DFT results

Zr6In2N [P4/mmm], under uniaxial strain of +0.5% in the [110] direction
functional: BEEF-vdW
DOS near E_F (about ±0.2 eV): 1.024 states/eV per atom

monoclinic VTe2, (010) in-plane biaxial strain of -1%
functional: r2SCAN+D3(BJ)
longest V bond length in the first coordination shell: 2.768 Å
strain perpendicular to the (010) plane: 0.472 %

MnNi2Ga [P4/mmm]
functional: DFT-LDA
element-resolved orbital moment for the most magnetic element: 0.027 Bohr magnetons

Y2TiIr3 [P4/mmm]
functional: PET-MAD-S 1.6 (machine-learned potential)
E_form: -0.91 eV/atom

MoB4 [Immm]
functional: SCAN
computed energy band gap: 0.00 eV

AuGeBi [P3m1]
functional: HSE06 hybrid DFT
DOS near E_F (about ±0.2 eV): 0.343 states/eV per atom
mean Fermi velocity ⟨v_F⟩: 10.78 10⁵ m/s

3R graphite (C)
functional: vdW-DF3-opt1
average volume per atom: 8.7 Å^3/atom
experiment: volume 8.74 Å³/atom (diffraction)

C3H12AlN [R3m]
functional: r2SCAN+D3(BJ)
remark: doubtful
hole effective mass (harmonic mean over directions): 3.502 mₑ

IrSnSe4 [P2/m], in the unit cell of IrSnS4
functional: HSE06+D3(BJ)
DOS near E_F (about ±0.2 eV): 0.213 states/eV per atom

Nb4Ta3Mo2 [P-3m1], at 2 GPa
functional: GGA-PBEsol
average volume per atom: 16.8 Å^3/atom

TiPtRu2Si4 [Pm]
functional: MACE-MPA-0 (machine-learned potential)
E_form: -0.61 eV/atom

AgCu5 [P-62m]
functional: GGA-PBEsol
E_form: 0.07 eV/atom